DFT results

indium(II) telluride (InTe) in R-3m, -2.4% (0001) biaxial strain, out-of-plane dimension fixed / optB88-vdW / calculated energy gap 0.34 eV; vs measured: unstrained InTe (tetragonal TlSe-type, I4/mcm): band gap = 0.4 eV (77 K, scanning tunnelling spectroscopy)
AlBiO4 in P3121 / hybrid DFT (HSE06) (remark: doubtful: it includes the strain energy of another functional's geometry) / enthalpy of formation -1.48 eV atom⁻¹
MgZn3O4 in P3m1, +2.25% axial strain along [0001] at fixed cross-section / CHGNet 0.3.0 (machine-learned potential) / ΔE vs. the undeformed cell 3.129 meV atom⁻¹ / uniaxial stress (tension positive) 3.661 GPa
L12 ZrRh3, biaxially strained by +3.6% in the (111) plane / r²SCAN-L / density of states N(E) averaged over approximately EF ± 0.2 eV 0.981 states/eV per atom / average band velocity magnitude at EF 3.996 10⁵ m/s / ΔE vs. the undeformed cell 48.47 meV atom⁻¹ / ⟨σ∥⟩ (tension positive) 12.97 GPa
Sr2FeAuP2 in P-6m2 / DFT (r2SCAN) (remark: not the ground state) / density of states N(E) averaged over approximately EF ± 0.2 eV 0.567 states/eV per atom / spin polarisation of the electronic states near the Fermi level -62.24 % / maximum atom-resolved spin moment 2.961 μ_B
ZrV4W in F-43m / DFT (r2SCAN) / mean atomic volume 15.2 Å³/atom
sodium bismuth tetrafluoride (NaBiF4) in I41/amd / HSE12s / softest optical mode frequency at q = 0 (negative if unstable) -47.29 cm-1
Ta3Mn in Cmmm / PET-OMat-S (machine-learned potential) / mean atomic volume 16.5 Å³/atom
cyclohexaselenium (elemental selenium) / DFT-LDA / calculated energy gap 0.66 eV; vs measured: band gap = 1.9 eV (rhombohedral (Se6 rings))
aluminum orthoarsenate (AlAsO4) in F-43m / DFT (PBEsol) / mean atomic volume 20.5 Å³/atom; vs measured: AlAsO4 (P3121): volume = 13.61 Å³/atom (173 K, diffraction)
TiNi2Al in P4/mmm / DFT (r2SCAN) / ρ_calc 6.292 g cm⁻³ / average nearest-neighbor distance 2.543 angstrom / lattice parameter a 2.965 angstrom / cell parameter along the c axis 5.772 angstrom / average of the 14 shortest interatomic distances from the Ti site 2.711 angstrom; vs measured: TiNi2Al (DO3, Fm-3m): density = 6.38 g/cm³
B11 TiAu in P4/nmm, applied [110]–[001] shear of +1.12% / PET-OMat-S (machine-learned potential) / softest optical mode frequency at q = 0 (negative if unstable) 94.35 cm-1